Computed values

optPBE-vdW gives TaAlB [Cmcm] a computed energy band gap of 0.00 eV.
r²SCAN gives RbLiZrF₆ [P312] (fixed RbLiTiF₆ cell) a computed energy band gap of 7.90 eV.
PBEsol+SOC predicts that trilithium antimonide [Fm3̄m] has a computed energy band gap of 0.52 eV. Experimentally, it has a band gap of 1.25 eV (β).
HSE predicts that CaPdF₅ [C2/c] has a computed energy band gap of 0.00 eV.
r²SCAN gives Bi₃SbS₃Te₃ [Pm] (uniaxial strain ε = -2.4% along [010]) a computed energy band gap of 0.68 eV.
GW (G₀W₀@r2SCAN) gives 27R-carborundum [R3m] a computed energy band gap of 2.86 eV. Experiment gives SiC (6H, P63mc) a band gap of 3.0 eV (298 K).
HSE gives InGa₂P₃ [Cmc2₁] a computed energy band gap of 2.02 eV.
rev-vdW-DF2 gives rhombohedral boron nitride (uniaxial strain ε = -3% along [112̄0]) a computed energy band gap of 3.95 eV. In experiments on unstrained BN (3-layer polytype, R3m), the optical gap is 5.95 eV (8 K, micro-photoluminescence).
HSE predicts that TiW [Cmm2] has a computed energy band gap of 0.00 eV.
LDA predicts that TaVSn2 [I4mm] (at 3 GPa) has a computed energy band gap of 0.00 eV.
r2SCAN+rVV10 predicts that SiZrCN [R3m] has a computed energy band gap of 0.00 eV.
LDA gives La2TeSeF2 [Amm2] a computed energy band gap of 0.66 eV.
HSE predicts that chalcopyrite CuBSe₂ (uniaxial strain ε = -3% along [001]) has a computed energy band gap of 2.21 eV.
LDA predicts that HgSbP [Cm] has a computed energy band gap of 0.00 eV.
HSE06+D3(BJ) predicts that PtCl₃I [C2/m] (-2.4% biaxial strain parallel to (001)) has a computed energy band gap of 1.33 eV.
DD-r2SCANH predicts that ScAt₃ [Cmcm] has a computed energy band gap of 2.38 eV.